Computed values

According to HSE06, the (0001) surface of Ag2Cu3 (R-3m) (10.7 Å film) has a calculated bandgap energy of 0.00 eV.
According to PBEsol0, zinc replacing tantalum in cubic potassium metatantalate (site fraction 1/8) has a calculated largest energy gap near the Fermi level of 3.138 eV and a calculated gap between the highest occupied and lowest unoccupied levels of 0.000 eV. As measured, undoped KTaO3 (Pm-3m) has a band gap of 3.6 eV (powder, diffuse reflectance absorption spectroscopy).
According to r2SCAN, Ta5Nb3Co (Imm2) has an average nearest-neighbor distance around Nb (CN = 14) of 3.000 Å.
According to optPBE-vdW, the (0001) surface of Co3Sn4 (R-3m) (8.8 Å film) has a density of states N(E) averaged over approximately E_F ± 0.2 eV of 0.760 states/eV per atom.
According to r2SCAN, zinc replacing gallium in AgGaSTe (Cc) (site fraction 1/8) has a length of lattice vector a of 8.554 Å, a cell parameter along the b axis of 8.574 Å, a cell length c of 6.908 Å, an average nearest-neighbor distance at the 4-coordinate dopant site of 2.483 Å and a relative variation of the volume per atom of -0.325 %.
According to HSE06, the (11-20) surface of Ba2AuO2I (R-3m) (6.5 Å film) has an IP of 4.58 eV.
At the vdW-DF-cx level, F substituting for O (next to 1 Fe and 1 Mn) in Sr3MnFeO7 (I4mm) (1 in 28) shows a density of states N(E) averaged over approximately E_F ± 0.4 eV of 0.241 states/eV per atom and a max. atomic spin moment m_s of 3.127 μB.
According to mBEEF, indium replacing aluminum in Co2Al2Si (P-3m1) (site fraction 1/12) (remark: doubtful: it includes the strain energy of another functional's geometry) has a ΔE_sub of 1.34 eV.